Computed values

- sodium copper cadmium fluoride (NaCuCdF6) (space group P-31c, trigonal): DFT (r2SCAN) saturation magnetization 0.20 T
- Na2VSiO4(CO3) (space group P21/m): r2SCAN+U per-atom electron population of the occupied O(2p) states 5.0, band center ε_2p − E_VBM of occupied O states -4.02 eV
- C6H15NO2 (space group P-1, triclinic): r2SCAN+rVV10 shifted to the HSE06 gap refractive index n (λ → ∞) 1.53, optical permittivity ε_opt 2.34, refractive index n (λ = 589 nm) 1.54, long-wavelength refractive-index anisotropy 0.081, Δn at 589 nm 0.086, constringence 69
- NaNd3GeS7 (space group P63, hexagonal): DFT (r2SCAN) abs(CQ) for Ge 11.9 MHz, position of the highest-frequency peak in the germanium NQR spectrum 1.98 MHz
- Hf2WNi (space group P4/mmm): DFT (r2SCAN) PDOS(EF) of hafnium 5d orbitals per eV per atom of Hf 0.59, PDOS(EF) of tungsten 5d orbitals per eV per atom of W 0.95, PDOS(EF) of nickel 3d orbitals per eV per atom of Ni 0.50
- Ti3InCN (space group P-3m1): DFT (r2SCAN) worst-axis ρ0λ 77.9 ×10⁻¹⁶ Ω m²
- Zr4CuGe (space group P4/mcc): DFT (r2SCAN) first-neighbor distance r(Cu–Cu) 2.69 Å, first-neighbor distance r(Ge–Ge) 2.69 Å, shortest Zr–Cu bond length 2.82 Å
- Sr-Ni-In compound Sr2NiIn2 (space group C2/m, monoclinic): DFT (r2SCAN) imaginary dielectric function ε2 (interband only) at 3 eV 6.7, imaginary dielectric function ε2 (interband only) at 5 eV 4.0
- Tl3GeTe3 (space group P-1, triclinic): r2SCAN+rVV10 energy offset between the first and second valence bands 0.17 eV
- C6H6CuN2O4 (space group C2/c, monoclinic): r2SCAN+rVV10 volume 9.5 Å^3/atom [lab value: volume = 10.12 Å³/atom (295 K, diffraction)]
- Ag-Zn compound AgZn3 (space group Pmm2, orthorhombic): DFT (r2SCAN) imaginary dielectric function ε2 (interband only) at 3 eV 13, imaginary dielectric function ε2 (interband only) at 5 eV 2.5
- Hf-Zn compound HfZn (space group Cmcm, orthorhombic): DFT (r2SCAN) calculated energy gap including spin-orbit interaction 0.00 eV
- Pa-Ru-Au compound PaRu2Au (space group P4/mmm, tetragonal): DFT (r2SCAN) plasma frequency 5.49 eV, root-mean-square Fermi velocity 5.21 ×10⁵ m/s, electrical resistivity times electron MFP 9.35 ×10⁻¹⁶ Ω m², smallest principal plasma frequency 4.85 eV, Drude plasma energy (maximum over directions) 5.78 eV, product of resistivity and electron mean free path along the most favourable axis 8.19 ×10⁻¹⁶ Ω m²
- BiMn3(BO3)4 (space group C2, monoclinic): r2SCAN+U saturation magnetization 0.23 T
- zirconium titanium gallium antimonide (Zr3Ti3GaSb2) (space group P-62m, hexagonal): DFT (r2SCAN) volume 19.9 Å^3/atom
- Cs2NiIrO6 (space group P-3m1): hybrid DFT (HSE06) calculated electronic band gap 2.16 eV